Task: estimate the r2SCAN result for monoclinic MgVBe2 (space group P2_1/m).
Answer: largest atomic moment 1.12 μB, magnetisation 0.01 T and size of the spin polarisation at Fermi level 22 %

Q: What does r2SCAN+rVV10 give for monoclinic Fe2Ni2PdAs4 (space group C2/m)?
A: The volume is 15.1 Å³ per atom.

Task: estimate the r2SCAN result for triclinic Cu6RuO8 (space group P-1) (remark: the magnetic order is undecided).
Answer: largest atomic moment 1.09 μB, magnetisation 0.00 T and lead of parallel spins over the best other order -42.3 meV per magnetic atom

Q: What does HSE06 fit to orders give for hexagonal FeIn2Ga2O6N (space group P6_3mc) (transition: Néel)?
A: The Curie-Weiss temperature by the fit to orders in HSE06 is -1994 K.

Measurements on Ba5Ta4O15 (P-3m1) find a volume of 14.23 Å³/atom (diffraction).
Task: estimate the r2SCAN result for hexagonal perovskite Ba5Ta4O15.
Answer: volume 14.4 Å³ per atom

Task: estimate the r2SCAN result for rhombohedral Nb8Fe7IrSb8 (space group R3m).
Answer: energy of formation -0.10 eV per atom

Task: estimate the r2SCAN+rVV10 result for Rb7TlGe7SiTe12 (space group P1).
Answer: calculated band gap 1.35 eV

Experimentally, Ba3As2 (phase not stated) has a density of 4.1 g/cm³ (288 K).
Q: What does r2SCAN give for trigonal Ba3As2 (space group P-3m1) (non-spin-polarized)?
A: The density is 4.88 g/cm³ and the cohesive energy is 3.69 eV/atom.